First-principles data

At the r2SCAN+SOC level, BaY₃Ru(001) surface (Pmma) (6.6 Å film) shows a computed band gap of 0.00 eV.
According to r²SCAN, Sc₄BiTe₃ (Cmmm) has a computed band gap of 0.00 eV.
According to HSEsol, Ca₃Ga₄Al₂ (C2/m) has a computed band gap of 0.00 eV.
According to HSE06, Ti₂WCo₃Ge₃(010) surface (Amm2) (5.2 Å film) has a computed band gap of 0.00 eV.
According to PBEsol, Hf₄AlP(100) surface (I422) (6.5 Å film) has a computed band gap of 0.00 eV.
At the HISS level, SrPtTeO₆ (P312) shows a computed band gap of 5.13 eV.
At the HISS+SOC level, the (110) surface of Ca2AuGa (P4/mmm) (5.0 Å film) shows a computed band gap of 0.00 eV.
At the HSE06 level, Y₃Cu₂Al(110) surface (P4/mmm) (7.3 Å film) shows a computed band gap of 0.00 eV.
At the HISS level, Tl₂ZrCl₄Br₂ (C2/m) shows a computed band gap of 4.66 eV.
According to HSE06, In₃Ga₂P₅(100) surface (I4̄m2) (4.0 Å film) has a computed band gap of 2.23 eV.
At the r²SCAN level, SnGe₄S₄Te(112̄0) surface (R3m) (3.9 Å film) shows a computed band gap of 1.30 eV.
At the r²SCAN level, MnMoP₂(112̄0) surface (P6₃/mmc) (6.4 Å film) (remark: doubtful: the cell isn't fully relaxed) shows a computed band gap of 0.00 eV.
At the HSE06 level, ZrWGe(001) surface (Pnma) (12.4 Å film) shows a computed band gap of 0.00 eV.
According to GW (G0W0 from r2SCAN), SiGe3S4 (C2) has a computed band gap of 1.18 eV.
At the BEEF-vdW level, the (110) surface of Nb2W6Mo3 (C2/m) (8.8 Å film) shows a computed band gap of 0.00 eV.
At the WC level, ZrPdIn2 (Cmcm) shows a computed band gap of 0.00 eV.
At the HISS level, CuAl₄ (R3̄m) shows a computed band gap of 0.00 eV.
According to r²SCAN, In₆Ga₆As₁₁P (Amm2) has a computed band gap of 0.56 eV.
At the vdW-DF-C09 level, Co₂PtNi₈(001) surface (C2/m) (5.4 Å film) shows a computed band gap of 0.00 eV.
According to PBEsol+DMFT, VMn₂As(110) surface (Fm3̄m) (12.0 Å film) has a computed band gap of 0.00 eV.
According to MN12-SX, Cu4Mg2SiGeS8 (Amm2) has a computed band gap of 2.16 eV.
At the r²SCAN level, a (101) film of YAuBi₂ (about 8 Å thick ({112} on the underlying tetragonal axes), with Sb for the outermost Bi) shows a computed band gap of 0.00 eV.
At the N12-SX level, Ba₂OsH₆(111) surface (Fm3̄m) (18.4 Å film) shows a computed band gap of 1.93 eV.
According to LDA, Rb₂P₂MnS₆(010) surface (P2₁/c) (6.1 Å film) has a computed band gap of 1.16 eV.
At the HSE06 level, Sc4BBr3Cl2 (C2/m) shows a computed band gap of 0.00 eV.
At the HSEsol level, Ba₃Sr(112̄0) surface (P6̄m2) (6.4 Å film) shows a computed band gap of 0.00 eV.
At the PBEsol level, L12 TaRh3 (Pm-3m) shows a computed band gap of 0.00 eV.
According to HSE06, Mg₂PtPd₃ (Cmmm) has a computed band gap of 0.00 eV.
At the HSEsol level, a (0001) film of Ge₃N₄ (about 8 Å thick) shows a computed band gap of 1.94 eV.
As measured, bulk GeI2 (P-3m1) has a band gap of 2.59 eV (optical measurement). At the LDA level, a sheet of GeI₂ (P6₃mc) (1 layer) shows a computed band gap of 2.00 eV.
According to HSE06, a (100) film of Ta4W (about 7 Å thick ({210} on the underlying cubic axes), with V for the outermost Ta) has a computed band gap of 0.00 eV.
According to HSE12s, TaCrAlC (P-6m2) has a computed band gap of 0.00 eV.